Computed values

Mg6AgGa5 (space group Cmmm) by DFT (r2SCAN) -> atomic volume 18.3 Å³ per atom
Cu2GeSTe3Zn (space group #8), silver in an interstitial position (Ag_i) by a hydrogen-like model (on r²SCAN+rVV10's band mass) (remark: a hydrogen-like estimate) -> donor level below the CBM 0.02 eV, energy separation between the deepest defect level and the nearest band edge 0.02 eV
beta-germanium(IV) selenide by r²SCAN+rVV10 -> ΔH_f -0.29 eV per atom [measured: formation enthalpy -102 kJ/mol (by combustion calorimetry in fluorine)]
O6TaTi2 (space group #12) by r²SCAN+U -> D_calc 6.42 g/cc, energy above the lowest-energy combination of other phases 48 meV per atom
LiO3RbZn2 (space group #136) by DFT (r2SCAN) -> net magnetic moment μ 0.00 μ_B/atom
AgGa2AsSe2 (space group I-4m2), neutral Ag vacancy, Ag-rich by r²SCAN+rVV10 -> E_form 0.27 eV
AlCuSSe (space group #24) by DFT (r2SCAN) -> ion-clamped dielectric constant (r²SCAN) 6.47
Li2TiN2 (space group P-3m1) by DFT (r2SCAN) -> K_0 136 GPa
GeMgNiO4 (space group #62) by r²SCAN+U -> K_0 134 GPa
β-diindium trisulfide by a fit to the RPA's screening (on r²SCAN's bands) -> screening wave vector 1.23 Å⁻¹
CHg8Mg8Se32Zn16 (space group #8), spin polarization neglected by r²SCAN+rVV10 -> ΔH_f -0.72 eV per atom
AuCuF5 (space group #2) by DFT (r2SCAN) -> ΔH_f -1.47 eV per atom